Calculated properties

Task: estimate the HSEsol result for the strontium mercury germanide Sr2HgGe (space group Fm-3m, No. 225).
Answer: median energy of the optical transitions 0.658 eV

Q: What does SCAN give for NbTaCs6Po8 (space group P-43m, No. 215)?
A: The mean electron effective mass is 0.86 electron masses.

Q: What does PET-OMat-S+D3(BJ) (machine-learned potential) give for C18H12N4 (space group P-1, No. 2) (-1.5% biaxial strain in the (001) plane)?
A: The volume is 10 Å³ per atom.
Measurements on unstrained C18H12N4 (P-1) find a volume of 11.19 Å³/atom (295 K, diffraction).

Task: estimate the DFT (PBEsol) result for the beryllium cadmium sulfide Be4CdS5 (space group P3m1, No. 156).
Answer: calculated smallest direct gap 1.082 eV

Q: What does B3LYP give for SiS2 (silicon disulfide) (space group C2/m, No. 12)?
A: The calculated smallest direct gap is 2.287 eV.

Q: What does DFT (PBEsol) give for CsInVCl6 (space group P312) (spins parallel)?
A: The volume is 31 Å³ per atom.

Task: estimate the PET-OMat-S (machine-learned potential) result for V2PdAu (space group P4/mmm).
Answer: volume 15 Å³ per atom

Q: What does PET-MAD-S 1.6 (machine-learned potential) give for CuPo (space group F-43m, No. 216)?
A: The formation energy is 0.1 eV per atom.

Task: estimate the HSE06 hybrid DFT result for Ti3HfC3 (space group Cmcm).
Answer: density of states within about 0.4 eV of the Fermi level 0.315 states/eV per atom

Q: What does HSE06@PBE give for the lithium calcium hydride LiCaH3 (space group Pm-3m, No. 221)?
A: The calculated band gap is 2.4 eV.

Q: What does HSE06 hybrid DFT give for Na2AuGaF6 (space group C2/m) (+1% biaxial strain in the (100) plane)?
A: The lattice constant a is 7.089 Å, the lattice constant b is 8.886 Å, the lattice constant c is 5.599 Å, the density is 4.702 g/cm³, the mean distance to the nearest neighbour is 1.991 Å and the shortest distance from Na to its first shell of neighbours is 2.271 Å.

Task: estimate the SOGGA result for intermetallic RhNiPt2Al4 (space group Imm2, No. 44) (remark: doubtful: it includes the strain energy of another functional's geometry).
Answer: formation energy -0.9 eV per atom

Task: estimate the DFT-LDA result for Fe3Pt (space group P4/mmm).
Answer: density of states within about 0.2 eV of the Fermi level 0.954 states/eV per atom, spin polarisation near the Fermi level -58.85 % and largest spin moment on one atom 2.752 μB
When Fe3Pt (Cu3Au type, Pm-3m) is measured, the ordered moment is 2.7 μB (for Fe, 4.2 K, atomically ordered).

Task: estimate the MEAM (force field) result for intermetallic Cr3FeCo4 (space group I4/mmm, No. 139) (-1.5% biaxial strain in the (001) plane).
Answer: volume 11 Å³ per atom

Task: estimate the DFT (PBEsol) result for the chromium bismuth oxide CrBiO3 (space group Pm-3m, No. 221).
Answer: density of states within about 0.4 eV of the Fermi level 0.322 states/eV per atom and largest spin moment on one atom 2.217 μB
In the lab, CrBiO3 (C2/c) shows an ordered moment of 2.55 μB (for Cr, by neutron diffraction).

Q: What does HSE06 hybrid DFT give for intermetallic CoCu (space group Pmma, No. 51) (at 20 GPa) (remark: doubtful)?
A: The volume is 11 Å³ per atom.

Task: estimate the DFT (PBEsol) result for intermetallic CoNiSn6 (space group R-3, No. 148).
Answer: lowest optical phonon at the zone centre (negative if imaginary) 28.09 cm⁻¹

Task: estimate the DFT (PBEsol) result for HfFe4Zr (space group F-43m).
Answer: density of states within about 0.2 eV of the Fermi level 0.849 states/eV per atom, spin polarisation near the Fermi level -13.91 %, shear modulus (Hill average) 79.97 GPa, Young's modulus (Hill average) 208.9 GPa, elastic constant C11 262.5 GPa and elastic constant C12 137.9 GPa

Q: What does MS-B86bl give for the lanthanum zinc hafnium arsenide LaZnHfAs3 (space group P21/m, No. 11)?
A: The calculated band gap is 0.0 eV.

Task: estimate the r2SCAN meta-GGA result for intermetallic NbWAgCu (space group Pmm2, No. 25).
Answer: calculated band gap 0.0 eV

Task: estimate the SevenNet-l3i5+D3(BJ) (machine-learned potential) result for C14H18Au2Cl4N2 (space group C2/m, No. 12).
Answer: volume 11 Å³ per atom
Measurements on it find a volume of 11.88 Å³/atom (298 K, diffraction).

Q: What does HSE06 hybrid DFT give for LiNbPt2 (space group P4/mmm) (remark: doubtful)?
A: The mean Fermi velocity is 8.245 10⁵ m/s.

Task: estimate the DFT-LDA result for the sodium gallium iodide Na4GaI5 (space group C2/m, No. 12).
Answer: volume 31 Å³ per atom

Task: estimate the rev-vdW-DF2 result for ReWS2Se2 (space group P3m1, No. 156).
Answer: formation energy -0.5 eV per atom

Q: What does r2SCAN+D3(BJ) give for CO2 (carbon dioxide) (space group R-3c, No. 167) (at 1 GPa)?
A: The calculated band gap is 7.4 eV.

Q: What does DFT (PBEsol) give for Fe2PtPdNi2 (space group P4/mmm)?
A: The bulk modulus is 219 GPa.

Task: estimate the HSE06 hybrid DFT result for CaAl2S4 (calcium thioaluminate) (space group I422, No. 97).
Answer: mean electron effective mass 0.45 electron masses

Task: estimate the MS2 result for AgSc4AlSe8 (space group P-42m) (remark: doubtful).
Answer: mean electron effective mass 2.57 electron masses

Q: What does DFT-LDA give for cabriite (SnCuPd2) (remark: doubtful: it includes the strain energy of another functional's geometry)?
A: The formation energy is -0.3 eV per atom.

Task: estimate the DFT (PBEsol) result for the niobium molybdenum lead germanide Nb3Mo3PbGe (space group R3, No. 146).
Answer: volume 17 Å³ per atom

Task: estimate the rev-vdW-DF2+SOC result for Cu2Sb-type manganese aluminum germanide (+1% uniaxial strain along [100], other dimensions held).
Answer: density of states within about 0.2 eV of the Fermi level 0.575 states/eV per atom, largest spin moment on one atom 1.743 μB and largest orbital moment on one atom, in size 0.021 μB
As measured, unstrained MnAlGe (Cu2Sb type, P4/nmm) has an ordered moment of 1.7 μB (for Mn, M(I) site).

Task: estimate the SOGGA result for the copper indium gallium selenide Cu2InGaSe4 (space group I-4, No. 82).
Answer: elastic constant C33 32.43 GPa, elastic constant C44 5.25 GPa, Poisson's ratio (Hill average) 0.317, longitudinal speed of sound in a polycrystal 2.689 km/s, transverse speed of sound in a polycrystal 1.391 km/s and elastic Debye temperature 161.7 K